DFT results

indium monotelluride (No. 194) was studied in PBE+D3(BJ) (remark: without LO-TO splitting), where its ω_max(Γ) equals 204 cm-1. Within r²SCAN, rock-salt YSe (Fm-3m) (remark: without LO-TO splitting) is found to have an ω_max(Γ) of 207 cm-1. Within PET-OMat-S (machine-learned potential), cobalt(II) selenide (No. 194) (at a pressure of 3 GPa) (remark: without LO-TO splitting) is found to have an ω_max(Γ) of 236 cm-1. Within r²SCAN, In3AlP4 (P-43m) (+1.2% biaxial strain in the (001) plane) (remark: without LO-TO splitting) is found to have an ω_max(Γ) of 388 cm-1. Within GGA-PBE, ordered NaTa0.5Nb0.5O3 (No. 146) (remark: without LO-TO splitting) is found to have an ω_max(Γ) of 899 cm-1. Measurements on unstrained IrO2 (rutile, P42/mnm) find a highest zone-centre phonon of 752 cm⁻¹ (Raman scattering). IrO2 (Pa-3) (+2% biaxial strain in the (111) plane) was studied in PET-OMat-S (machine-learned potential) (remark: without LO-TO splitting), where its ω_max(Γ) equals 660 cm-1. Experimentally, MoSSe (Janus 2H-type monolayer, P3m1) has a highest zone-centre phonon of 444 cm⁻¹ (monolayer, 10 K, Raman). MoSSe (No. 164) (-1.5% (0001) biaxial strain) was studied in MACE-MPA-0+D3(BJ) (machine-learned potential) (remark: without LO-TO splitting), where its ω_max(Γ) equals 433 cm-1. Within SevenNet-l3i5 (machine-learned potential), Mg3Pb3S4Se2 (No. 8) (remark: without LO-TO splitting) is found to have an ω_max(Γ) of 246 cm-1.